Calculated properties

| formula | symmetry | system | theory | V/N [Å³ per atom] | observed |
|---|---|---|---|---|---|
| L21 Ni2MnSi | - | - | DFT-r2SCAN | 11.4 | - |
| RuHfSr2O6 | I4/m | biaxial ε_∥ = -2%, (100) plane | DFT-PBEsol | 12.4 | - |
| t-Se | - | - | SevenNet-0+D3(BJ) (machine-learned potential) | 26.3 | volume = 27.26 Å³/atom (diffraction) |
| MoSnS2Se2 | P3m1 | biaxial ε_∥ = -0.75%, (0001) plane | r2SCAN+rVV10 | 21.4 | - |
| ordered Si0.5Ge0.25Sn0.25 | P-4m2 | biaxial ε_∥ = -1%, (001) plane | PET-MAD-S 1.6 (machine-learned potential) | 24.1 | - |
| MgTe3 | P-42_1m | - | DFT-PBE | 35.9 | - |
| MnLaSi2 | Cmcm | biaxial ε_∥ = -2%, (100) plane | DFT-PBEsol | 17.6 | unstrained MnLaSi2 (Cmcm): volume = 18.86 Å³/atom (293 K, diffraction) |
| Si2GeO6 | C222 | biaxial ε_∥ = -0.8%, (001) plane | rigid-ion Morse (force field) | 14.8 | - |
| Ru2CoNiAl4 | R-3m | - | DFT (LDA) | 12.1 | - |
| simple cubic Sn | - | at a pressure of 2 GPa | GFN1-xTB (tight binding) | 23.9 | Sn (I41/amd) at ambient pressure: volume = 27.06 Å³/atom (298 K, diffraction) |
| ordered Cd0.5Zn0.5S0.5Se0.5 | P3m1 | biaxial ε_∥ = -1.5%, (0001) plane | PET-OMat-S (machine-learned potential) | 24.4 | - |
| RhW | Pm-3m | - | vdW-DF-C09 | 15.0 | - |
| RuMgP2 | R3m | - | DFT-r2SCAN | 20.5 | - |
| Al4Eu | I4/mmm | - | rev-vdW-DF2+U | 21.4 | - |
| CaPbV2O6 | Amm2 | - | PBE+U | 13.4 | - |
| hexagonal diamond Si | P63/mmc | - | DFT-PBEsol | 20.1 | Si (Fd-3m): volume = 20.02 Å³/atom (298 K, diffraction) |
| CaCl2-type CaBr2 | - | uniaxial strain ∥ [010]: -0.5% | DFT-PBEsol | 31.9 | unstrained CaBr2 (Pnnm): volume = 32.74 Å³/atom (diffraction) |
| fluorite-type CoSi2 | - | at a pressure of 5 GPa | LAK | 12.4 | CoSi2 (Fm-3m) at ambient pressure: volume = 12.87 Å³/atom (diffraction) |
| Ta4GeC3 | P-43m | - | DFT-PBE | 16.4 | - |
| pyrite-type CoTe2 | - | - | DFT-PBE | 21.1 | CoTe2 (Pnnm): volume = 21.60 Å³/atom (diffraction) |
| ordered W0.25Mo0.75SSe | Pm | biaxial ε_∥ = +2%, (001) plane | rev-vdW-DF2 | 19.8 | - |
| ordered Ge0.75Si0.25 | R3m | biaxial ε_∥ = +1.2%, (11-20) plane | GFN1-xTB (tight binding) | 24.1 | - |
| AlNiCo | I4mm | - | PET-OMat-S (machine-learned potential) | 11.5 | - |
| rock-salt BiLa | - | - | PET-OMAD-S (machine-learned potential) | 35.8 | - |
| GeSb2Se4 | I-4m2 | - | DFT-PBEsol | 25.4 | - |
| ordered Si0.5Ge0.5 | P-6m2 | biaxial ε_∥ = +0.8%, (0001) plane | DFT-PBE | 22.4 | - |
| B3 ZnO | - | biaxial ε_∥ = -2%, (111) plane | PET-MAD-S 1.6 (machine-learned potential) | 11.5 | unstrained ZnO (P63mc): volume = 11.80 Å³/atom (diffraction) |
| Mo2TiSiC4 | P3m1 | 10% unlike-species pairs, P3m1 ordering | SevenNet-l3i5 (machine-learned potential) | 12.4 | - |
| Nb6CN2 | P-31m | 67% unlike-species pairs, P-31m ordering | DFT-PBEsol | 13.4 | - |
| HfSiO4 | R-3m | - | SevenNet-l3i5 (machine-learned potential) | 23.3 | HfSiO4 (I41/amd): volume = 10.73 Å³/atom (diffraction) |
| wurtzite CdSe | - | - | DFT-r2SCAN | 28.8 | volume = 28.05 Å³/atom (diffraction) |
| alpha-CdSO4 | - | - | MACE-MPA-0 (machine-learned potential) | 12.8 | volume = 12.12 Å³/atom (diffraction) |